Simulation summary

* orthorhombic InGa2As3 (Pmm2), neutral point defect Ga_In, 24 atoms per supercell, pure elements as reference: r2SCAN energy of formation -0.16 eV
* monoclinic ordered InSe0.75S0.25 (Pm): HSE06+D3 average interlayer spacing 8.515 angstrom
* hexagonal YAuIn (P-62m): PBEsol volume 22.2 Å³/atom; vs measured: volume = 22.24 Å³/atom (diffraction)
* hexagonal Sc6IrSb2 (P-62m), (10-10)-oriented surface, d_slab = 6.6 Å: rMS-RPBEl (remark: doubtful: it includes the strain energy of another functional's geometry) E_surf 1.02 J/m2